{"compound": "Ta5Sn", "space_group": "Cmmm", "method": "r2SCAN meta-GGA", "a-axis length [Å]": 4.615, "b-axis length [Å]": 13.72, "c-axis length [Å]": 3.495, "D_calc [g/cm3]": 15.36, "average nearest-neighbor distance ⟨dNN⟩ [Å]": 2.847}
{"compound": "Li2LaInO4", "space_group": "I-42m", "method": "DFT (PBEsol)", "Hill shear modulus [GPa]": 32.90, "E_VRH [GPa]": 88.31, "second-order elastic constant C11 [GPa]": 224.9, "second-order elastic constant C12 [GPa]": 68.47, "second-order elastic constant C13 [GPa]": 56.93}
{"compound": "SrZn2CdGa", "space_group": "I4mm", "method": "DFT (PBEsol)", "second-order elastic constant C33 [GPa]": 84.90, "second-order elastic constant C44 [GPa]": 19.47, "free-carrier plasma energy averaged over all directions [eV]": 5.695, "unscreened plasma energy in the basal plane [eV]": 5.570, "c-axis Drude plasma frequency [eV]": 5.936, "product of resistivity and electron mean free path, averaged over directions [10⁻¹⁶ Ω m²]": 12.26}
{"compound": "Na2Ga2S3Se", "space_group": "R3m", "method": "vdW-DF3-opt2", "density of states within about 0.2 eV of the Fermi energy [states/eV per atom]": 0.692}
{"compound": "Sc2Rh3Ge", "space_group": "R-3m", "method": "MACE-MPA-0 (machine-learned potential)", "Hill shear modulus [GPa]": 53.81, "E_VRH [GPa]": 143.6, "second-order elastic constant C11 [GPa]": 238.5, "second-order elastic constant C12 [GPa]": 87.88, "second-order elastic constant C13 [GPa]": 99.08, "second-order elastic constant C33 [GPa]": 253.5}
{"compound": "LiYPtSi", "space_group": "F-43m", "method": "AM05", "minimum optical phonon frequency ω_min at the Γ point (imaginary modes negative) [1/cm]": 152.2}
{"compound": "PdSn2", "space_group": "Pnnm", "method": "r2SCAN+rVV10", "density of states within about 0.2 eV of the Fermi energy [states/eV per atom]": 0.362}
{"compound": "AgInS2 (AIS)", "space_group": "P3m1", "method": "r2SCAN meta-GGA", "bulk modulus K [GPa]": 72, "experiment": "AgInS2 (chalcopyrite, I-42d): bulk modulus = 54.1 GPa"}
{"compound": "VWGe", "space_group": "P-62m", "method": "PET-OMAD-S (machine-learned potential)", "remark": "without LO-TO splitting", "highest Γ-point phonon frequency [1/cm]": 317}
{"compound": "Rb2P2SO5", "space_group": "Imm2", "system": "on the lattice of Cs2P2SO5", "method": "r2SCAN meta-GGA", "minimum optical phonon frequency ω_min at the Γ point (imaginary modes negative) [1/cm]": -70.42, "average high-frequency dielectric constant": 2.130, "orientationally averaged refractive index in the long-wavelength limit": 1.459}
{"compound": "GaBrI2", "space_group": "P-1", "method": "r2SCAN+D4", "remark": "doubtful", "directional harmonic mean hole mass ⟨1/mh*⟩⁻¹ [m_0]": 2.184}
{"compound": "InGa2P2As", "space_group": "I-4m2", "system": "at 1.5 GPa", "method": "HSE06 hybrid DFT", "computed minimum direct band gap [eV]": 1.719}
{"compound": "YRhAuCd", "space_group": "Pmmm", "method": "HSE06 hybrid DFT", "density of states within about 0.2 eV of the Fermi energy [states/eV per atom]": 0.480, "⟨vF⟩ [10⁵ m/s]": 6.218}
{"compound": "TiRh2Sn", "space_group": "I4/mmm", "method": "WC", "density of states within about 0.2 eV of the Fermi energy [states/eV per atom]": 0.574, "⟨vF⟩ [10⁵ m/s]": 2.454}
{"compound": "AgAuBr2Cl2", "space_group": "P-1", "system": "-1.5% biaxial strain in the (001) plane", "method": "HSE03", "computed minimum direct band gap [eV]": 1.207}
{"compound": "Sc2SbBi", "space_group": "P6_3/mmc", "system": "at 4 GPa", "method": "vdW-DF3-opt1", "V/N [Å^3/atom]": 24.3}
{"compound": "Zr6NiGa2", "space_group": "P-62m", "system": "at 4 GPa", "method": "r2SCAN meta-GGA", "remark": "without LO-TO splitting", "highest Γ-point phonon frequency [1/cm]": 231}
{"compound": "Rb3InH6", "space_group": "Fm-3m", "method": "DFT (PBEsol)", "average electron effective mass [m_0]": 0.33}
{"compound": "Cs3RbTe2", "space_group": "P-4m2", "method": "DFT (PBEsol)", "ε(0)": 6.3}
{"compound": "In2SnSe4", "space_group": "C2/m", "method": "r2SCAN meta-GGA", "D_calc [g/cm3]": 5.729, "average nearest-neighbor distance ⟨dNN⟩ [Å]": 2.751, "a-axis length [Å]": 15.00, "b-axis length [Å]": 4.087, "c-axis length [Å]": 6.834, "lattice angle β of the conventional cell [degrees]": 113.2}
{"compound": "AgSn2Sb3", "space_group": "Cc", "method": "DFT (PBEsol)", "formation enthalpy [eV/atom]": 0.08}
{"compound": "KNa2Sb", "space_group": "Fm-3m", "system": "+1.6% biaxial strain in the (001) plane, other dimensions held", "method": "GW (G₀W₀@PBE)", "computed bandgap [eV]": 1.41, "experiment": "KNa2Sb (cubic, Fm-3m): band gap = 1.0 eV (p-type photocathode)"}
{"compound": "AgAlSe2", "space_group": "P-4m2", "system": "+1.2% biaxial strain in the (001) plane", "method": "PBEsol+D3(BJ)", "strain energy per atom [meV per atom]": 1.082, "avg. in-plane stress (+ = tension) [GPa]": 0.665}
{"compound": "CsRbS", "space_group": "R-3m", "method": "DFT (PBEsol)", "minimum optical phonon frequency ω_min at the Γ point (imaginary modes negative) [1/cm]": 42.58}
{"compound": "Sr3La4O9", "space_group": "R3", "method": "HSE06 hybrid DFT", "D_calc [g/cm3]": 5.383, "average nearest-neighbor distance ⟨dNN⟩ [Å]": 2.366, "a-axis length [Å]": 6.203, "c-axis length [Å]": 26.73, "mean La-site bond distance (CN = 6) [Å]": 2.448}
{"compound": "Fe5Pb", "space_group": "P-3m1", "method": "PET-OMat-S (machine-learned potential)", "bulk modulus K [GPa]": 110}
{"compound": "LaIn2AuO6", "space_group": "P-1", "method": "r2SCAN meta-GGA", "formation enthalpy [eV/atom]": -1.84}
{"compound": "CdZnHg2STe3", "space_group": "Amm2", "method": "r2SCAN meta-GGA", "remark": "without LO-TO splitting", "highest Γ-point phonon frequency [1/cm]": 228}
{"compound": "PtHgS2", "space_group": "P3m1", "method": "MACE-MPA-0 (machine-learned potential)", "remark": "doubtful: it relaxed to a cell whose proportions differ from the given one's by over 8%", "formation enthalpy [eV/atom]": -0.24}
{"compound": "ZnIn2SnN4", "space_group": "I-42m", "method": "DFT (PBEsol)", "bulk modulus K [GPa]": 140}
{"compound": "tetragonal double perovskite Sr2CdWO6", "space_group": "I4/m", "system": "at 6 GPa", "method": "r2SCAN+D3(BJ)-ATM", "V/N [Å^3/atom]": 13.0}
{"compound": "ZnSnF6 (zinc hexafluorostannate)", "space_group": "R-3", "system": "+3% biaxial strain in the (0001) plane", "method": "r2SCAN meta-GGA", "c-axis length [Å]": 13.71, "D_calc [g/cm3]": 4.464, "average nearest-neighbor distance ⟨dNN⟩ [Å]": 1.980, "minimum first-shell distance around Zn [Å]": 2.020, "longest Zn bond length in the first coordination shell [Å]": 2.020, "ε⊥ (normal to the (0001) plane) [%]": -1.632, "experiment": "unstrained ZnSnF6 (R-3): a = 5.216, c = 13.801 Å (powder)"}